Simulation summary

Sc2RuFeO6 in Pmm2 by PET-OMat-S (machine-learned potential) (remark: doubtful: it relaxed to a cell whose proportions differ from the given one's by over 8%; without LO-TO splitting) => highest-frequency Γ mode without LO–TO splitting 780 cm^-1
NaYBi6 in P4/mmm, P = 1.5 GPa by PBEsol => lattice parameter a 4.778 Å, unit-cell parameter c 9.909 Å, density 10.03 g/cc, mean nearest-neighbour distance 3.379 Å, shortest Y–neighbor distance in the first coordination shell 3.379 Å, distance from Y to its farthest first-shell neighbor 3.436 Å
alpha-PbO in P4/nmm by HSE06 => calculated bandgap energy 1.90 eV [experiment: band gap 1.9 eV (tetragonal alpha-PbO, optical measurement)]
Al2SeS in P-6m2, +1.6% biaxial strain in the (0001) plane, other dimensions held by PBE+D3(BJ) => mean nearest-neighbour distance 2.401 Å, shortest Al–neighbor distance in the first coordination shell 2.358 Å, distance from Al to its farthest first-shell neighbor 2.571 Å